Calculated properties

[PBE] rhombohedral Al2Li3 (space group #166): shear modulus = 34 GPa, Young's modulus = 80 GPa
[r²SCAN] Sr2LuAsO6 (space group C2/m): density = 6.86 g/cm³, energy above competing phases = 51 meV/atom, cohesive energy = 5.64 eV/atom
[r²SCAN] LiV3O6 (space group P-1): density = 4.57 g/cm³, cohesive energy = 5.82 eV/atom, states at Fermi level = 0.241 per eV per atom
[r2SCAN+rVV10] orthorhombic Br3CsSn: calculated least direct gap = 0.88 eV
[r²SCAN] orthorhombic Cl3LiSc (space group #70): formation energy = -2.10 eV/atom
[r2SCAN+D4] PBr4 (space group R-3m): volume = 37.7 Å³/atom
[r2SCAN+U] tetragonal AgF6V (space group #132): volume = 13.1 Å³/atom
[HSE06] RbMnFeSe3 (space group C2221): calculated band gap = 1.50 eV
[r²SCAN] tetragonal EuSi4Sr (space group #119): net magnetic moment = 0.00 μB/atom
[LDA] rhombohedral HfSSe (space group #160): volume = 22.8 Å³/atom
[r²SCAN] orthorhombic ClSTh (space group #59): formation energy = -2.18 eV/atom
[r2SCAN+rVV10] trigonal Br2Mn (space group #162): bipolar splitting = 0.34 eV
[r²SCAN] YAH (AlO3Y): density = 4.63 g/cm³, energy above competing phases = 113 meV/atom, cohesive energy = 6.77 eV/atom; vs measured: AlO3Y (perovskite, Pnma): density 5.35 g/cm³ (from unit-cell volume)
[PBEsol+DMFT at 600 K, paramagnetic] monoclinic BaCrO6Te (space group #9), double counting: following, kelvin: 600: gap of the paramagnet by DMFT = 0.3 eV, paramagnet's largest lasting local moment along one axis by DMFT = 2.0 μB, largest instantaneous local moment along one axis by DMFT = 2.33 μB
[r²SCAN] monoclinic Li2O6Ti3 (space group #12) (remark: the magnetic order is undecided): net magnetic moment = 0.00 μB/atom
[r2SCAN+U+rVV10] tetragonal Br6Mo2ORb2 (space group #139): formation energy = -1.27 eV/atom
[HSE06] orthorhombic LaN (space group #62): calculated band gap = 0.87 eV
[HSE06] orthorhombic Ba2KNb3O10 (space group #38): calculated least direct gap = 2.63 eV
[r²SCAN] rhombohedral BeCm2TiO6 (space group #148): formation energy = -3.27 eV/atom
[r2SCAN+rVV10] CsMoCl4 (space group Cmcm): density = 3.26 g/cm³, cohesive energy = 3.57 eV/atom
[PBE] CsCr3Te3 (space group P63/m): density = 5.67 g/cm³, energy above competing phases = -32 meV/atom, cohesive energy = 3.30 eV/atom, states at Fermi level = 0.24 per eV per atom
[HSE06] cubic BeO3Th (space group #221): calculated least direct gap = 4.02 eV
[HSE06] orthorhombic BaGeN2 (space group #64): calculated band gap = 3.47 eV
[PBE] cubic SrHfO3 (space group Pm-3m): calculated band gap = 3.77 eV; vs measured: band gap 6.1 eV (cubic perovskite)
[r2SCAN+rVV10] orthorhombic Br4Li2Mg (space group #65): formation energy = -1.73 eV/atom
[r2SCAN+U] rhombohedral La2NiO6Ti (space group #148): largest atomic moment = 1.69 μB, magnetisation = 0.00 T, lead of parallel spins over the best other order = -6 meV per magnetic atom; vs measured: La2NiO6Ti (P21/c): ordered moment 2.05 μB (for Ni, 1.5 K, neutron powder diffraction)
[PBE] hexagonal Cs3NaS (space group #194): density = 2.10 g/cm³, cohesive energy = 1.82 eV/atom
[rev-vdW-DF2] Au4I3Cl (space group Cmm2): density = 8.21 g/cm³, energy above competing phases = 18 meV/atom
[PBE] monoclinic GePbS3 (space group #14): volume = 29.7 Å³/atom
[r²SCAN] tetragonal AlReSi (space group #123): density = 9.91 g/cm³, cohesive energy = 5.71 eV/atom, states at Fermi level = 0.09 per eV per atom
[r²SCAN] trigonal NbSe2Ti (space group #164): volume = 17.4 Å³/atom
[PBE] tetragonal CaLa2S4 (space group #122): shear modulus = 33.4 GPa, Young's modulus = 85 GPa; vs measured: CaLa2S4 (cubic Th3P4 type, I-43d): Young's modulus 96 GPa (ceramic)